First-principles data

compound	symmetry	case	functional	remark	result	experiment
ScNi2	Fd-3m	-	vdW-DF3-opt2	-	formation energy -0.56 eV per atom	formation enthalpy -129 kJ/mol (powder, direct synthesis calorimetry)
orthorhombic YFeO3	-	-	PBE+U	-	lattice constant a 5.645 Å; lattice constant b 7.710 Å; lattice constant c 5.321 Å	a = 5.588, b = 7.595, c = 5.274 Å (diffraction, on the paper's own axes)
perovskite RbMnF3	Pm-3m	structure optimized with r2SCAN+U	r²SCAN+U with independent particles and HSE06's gap	-	electronic permittivity 2.27	electronic permittivity 2.09 (single crystal, infrared reflectivity at room temperature)
Ti3SiC2	P63/mmc	-	r²SCAN0	-	Debye temperature 865 K	Debye temperature 700 K
Pb4V2O4(Se2O5)(SeO3)4	Fdd2	-	PBE0	-	calculated least direct gap 4.55 eV	-
SnP2S6	R3	-	DFT (LDA)	-	lattice constant a 5.920 Å; lattice constant c 18.806 Å	a = 5.999, c = 19.424 Å (layered rhombohedral R3, hexagonal setting)
α-Al2O3	R-3c	-	r²SCAN+D4	-	lattice constant a 4.748 Å; lattice constant c 12.963 Å	a = 4.759, c = 12.99 Å (corundum, powder XRD)
Tl4PbTe3	I4/mcm	at the r2SCAN+rVV10 geometry	DD-RSH-CAM	-	calculated least direct gap 0.19 eV	band gap 0.19 eV (tetragonal, single crystal, ellipsometry / UV-vis diffuse reflectance)
Ga4SnS7	Pc	on the r2SCAN structure	DD-RSH-CAM with spin-orbit coupling	-	calculated least direct gap 4.00 eV	band gap 3.1 eV
ErPO4	I41/amd	-	DFT (LDA)	the highest polar mode's	TO phonon at Γ 1069 cm⁻¹	-
CdO	Fm-3m	-	HSE06+D3	-	calculated least direct gap 2.47 eV	smallest direct gap 2.3 eV (approximate)
ThSi2-type BaGe2	-	-	r²SCAN0	-	lattice constant a 4.803 Å; lattice constant c 14.562 Å	a = 4.769, c = 14.737 Å
inverse Heusler Fe2CoSi	F-43m	-	HSEsol	-	volume 10.8 Å³ per atom	-
hexagonal Pd2Si	-	-	rVV10	-	volume 14.8 Å³ per atom	volume 13.94 Å³/atom (diffraction)
CeN	Fm-3m	-	DFT (LDA)	-	calculated band gap 0.00 eV	band gap 0 eV (a metal, no gap)
pyrochlore Y2Ti2O7	Fd-3m	-	r²SCAN+D4	-	volume 11.6 Å³ per atom	volume 11.70 Å³/atom (293 K, diffraction)
Pt	Fm-3m	-	AM05	-	magnetic moment 0.00 μB per atom	-
fcc Ni	-	-	BEEF-vdW	-	volume 11.2 Å³ per atom	volume 10.94 Å³/atom (293 K, diffraction)
FeSi-type OsSi	-	-	LAK	-	volume 13.6 Å³ per atom	volume 13.22 Å³/atom (diffraction)
orthorhombic PdGe	-	-	BLYP	-	volume 17.9 Å³ per atom	volume 15.75 Å³/atom (diffraction)
chrysoberyl (BeAl2O4)	-	-	DFT (r2SCAN)	-	electronic permittivity 2.99	-
Na2In2GeSe6	Cc	-	DFT (r2SCAN)	-	formation energy -0.84 eV per atom	-
wurtzite BeO	P63mc	-	r²SCAN+D3	-	static dielectric constant 6.8	static permittivity 6.7 (at 1 GHz)
zircon-type DyVO4	-	-	PBE+D3	-	lattice constant a 7.140 Å; lattice constant c 6.283 Å	a = 7.12, c = 6.29 Å (powder XRD)